Simulation summary

Within HSE06, Ir2Nb3Zr3 [Pmm2] is found to have an atomic volume of 18.1 Å3/atom. AuCoTi6 [I4/mmm] was studied in r²SCAN+rVV10, where its atomic volume equals 15.8 Å3/atom. Hf3Ni [I4/mmm] was studied in PBEsol, where its atomic volume equals 18.3 Å3/atom. Within HSE06, AsCHf2 [P63/mmc] is found to have an atomic volume of 15.8 Å3/atom. Within PBEsol, CuNbO3 [P21/c] (+1.6% biaxial strain in the (100) plane) is found to have an atomic volume of 11.0 Å3/atom. In the lab, unstrained CuNbO3 (C2/m) shows a volume of 13.54 Å³/atom (diffraction). MgZnSe2 [Pmc21] was studied in SG4, where its atomic volume equals 24.2 Å3/atom. Co4Ta [I4/m] was studied in PBEsol (remark: doubtful: it relaxed to a cell whose proportions differ from the given one's by over 8%), where its atomic volume equals 11.5 Å3/atom. AlGeLa [P-6m2] was studied in PBEsol, where its atomic volume equals 22.8 Å3/atom. In experiments on AlGeLa (I41md), the volume is 23.23 Å³/atom (diffraction). Within PBEsol, Pd6CoAl2 [Fmmm] is found to have an atomic volume of 13.9 Å3/atom. Ag3KS2 [R-3m] was studied in r2SCAN, where its atomic volume equals 23.2 Å3/atom. CrCo3 [Pm-3m] was studied in PET-OMat-S (machine-learned potential), where its atomic volume equals 10.7 Å3/atom. Within PBEsol, C2Cr2RuTi [P63/mmc] is found to have an atomic volume of 10.2 Å3/atom. Within r2SCAN, AlGa2P3 [Cm] (at 4 GPa) is found to have an atomic volume of 19.5 Å3/atom. Within r2SCAN, ε-NTi2 [P42/mnm] (-1.2% biaxial strain in the (100) plane) is found to have an atomic volume of 12.1 Å3/atom. Measurements on unstrained NTi2 (P42/mnm) find a volume of 12.37 Å³/atom (diffraction). Within MACE-MPA-0 (machine-learned potential), IrO6Sr2Zr [C2/m] is found to have an atomic volume of 13.5 Å3/atom. CoNi2PdSi4 [Pm] (+3% biaxial strain in the (001) plane) was studied in r2SCAN, where its atomic volume equals 12.9 Å3/atom.